Simulation summary

At the DFT (LDA) level, ordered PbTe$_{0.75}$Se$_{0.25}$ (space group Pm$\bar{3}$m) (+1% uniaxial strain along [110]) shows a volume of 31 Å³/atom.
According to DFT (r2SCAN), TiTaN2 (space group P-6m2) (at 4 GPa) has a density of states within about 0.2 eV of the Fermi level of 0.430 states/eV per atom and a mean Fermi velocity of 3.858 10⁵ m/s.
According to DFT (PBE), a nanosheet of MoSe$_2$ has an electron affinity of 3.9 eV.
According to DFT (PBEsol), anti-CdCl2-type Cs2O (space group R-3m) (-1.5% biaxial strain in the (0001) plane) has a strain normal to the (0001) plane of 1.638 %.
According to DFT (PBE), ordered In$_{0.5}$Al$_{1.5}$O$_3$ (space group Cm) has a hole mass (harmonic mean over directions) of 5.545 m_e.
According to CHGNet 0.3.0 (machine-learned potential), RuWO$_5$ (space group Amm2) has a shear modulus (Hill average) of 50.76 GPa, a Young's modulus (Hill average) of 138.5 GPa, a Poisson's ratio (Hill average) of 0.364, a longitudinal speed of sound in a polycrystal of 6.099 km/s, a transverse speed of sound in a polycrystal of 2.816 km/s and an elastic Debye temperature of 396.4 K.
According to DFT (LDA), a nanosheet of NiO (-1% biaxial strain in its plane) has a net magnetic moment of 0.4 μB/atom.
At the DFT (PBEsol) level, TaNbMo$_2$C$_2$ (space group P3m1) shows a density of states within about 0.2 eV of the Fermi level of 0.355 states/eV per atom, a Drude plasma energy (mean over directions) of 5.215 eV, a Drude plasma energy (in the basal plane) of 5.040 eV, a Drude plasma energy (along c) of 5.547 eV, a resistivity times mean free path, ρλ (mean over directions) of 11.42 10⁻¹⁶ Ω m² and a resistivity times mean free path, ρλ (in the basal plane) of 11.98 10⁻¹⁶ Ω m².
According to GFN1-xTB (tight binding), Pb$_3$CdSeTe$_3$ (space group Pmmm) (-3.6% uniaxial strain along [010]) (remark: without LO-TO splitting) has a highest zone-center phonon frequency of 161 cm-1.
At the DFT (PBE) level, Zn$_2$HfO$_4$ (space group Fd$\bar{3}$m) shows a density of 7.356 g/cm³, a mean distance to the nearest neighbour of 2.030 Å, a lattice constant a of 8.768 Å and a mean distance from the Hf site to its 4 nearest neighbours of 1.985 Å.
At the LDA (VWN) level, TaWN$_2$ (space group P3m1) shows a density of states within about 0.2 eV of the Fermi level of 0.625 states/eV per atom.
At the DFT (LDA) level, CoNi3SiPb3 (space group Pm) (on the lattice of CoNi3SiGe3) shows a density of states within about 0.2 eV of the Fermi level of 0.298 states/eV per atom.
According to DFT (PBEsol), Ba$_3$WO$_6$ (space group R$\bar{3}$) (+1.6% biaxial strain in the (0001) plane) has a theoretical smallest direct gap of 3.008 eV.
According to PBE+D3(BJ), 1T-PtSSe (P3m1 order with 100% unlike pairs) has a volume of 18 Å³/atom.
According to DFT (PBE), Ga$_3$Li (space group Pm$\bar{3}$m) (-2.4% biaxial strain in the (111) plane) (remark: doubtful) has a mean Fermi velocity of 11.70 10⁵ m/s.
At the rVV10 level, SnGe$_4$SeTe$_4$ (space group R3m) (+2.4% biaxial strain in the (0001) plane, other dimensions held) (remark: doubtful) shows a mean electron effective mass of 0.26 m_e.
At the DFT (PBEsol) level, Cs6OBr4 (space group R-3c) (-2.25% biaxial strain in the (10-10) plane) shows a lattice constant c of 16.84 Å, a density of 4.223 g/cm³, a mean distance to the nearest neighbour of 3.101 Å, a shortest distance from Cs to its first shell of neighbours of 2.823 Å, a longest distance from Cs to its first shell of neighbours of 2.858 Å and a strain normal to the (10-10) plane of 1.902 %.
At the DFT (PBEsol) level, NiCr$_2$O$_4$ (space group Fd$\bar{3}$m) shows a volume of 10 Å³/atom. Experiment gives it a volume of 10.24 Å³/atom (302 K, diffraction).
According to DFT (PBE), ZrMoN2 (space group P-6m2) has a volume of 13 Å³/atom.
At the PET-OMAD-S (machine-learned potential) level, V$_2$O$_5$ (space group Pmmn) (+2% uniaxial strain along [100]) (remark: doubtful: it relaxed to a cell whose proportions differ from the given one's by over 8%) shows an energy relative to the unstrained cell of 2.400 meV/atom and a uniaxial stress, positive in tension of 3.076 GPa.
According to WC, KBeSb (space group P6$_3$mc) has a theoretical band gap of 0.6 eV.
According to PBE+U, In2Mn2N3Cl3 (space group P-6m2) (on the lattice of Y2Mn2N3Cl3) has a theoretical band gap of 0.0 eV.
At the DFT (PBEsol) level, BaS$_3$ (space group P$\bar{4}$2$_1$m) shows a volume of 24 Å³/atom. Experiment gives BaS3 (P21212) a volume of 24.16 Å³/atom (diffraction).
At the DFT (PBEsol) level, TiO$_2$ (space group P6$_2$22) shows a static dielectric constant of 8. Experimentally, TiO2 (phase not stated) has a static permittivity of 100 (typical value).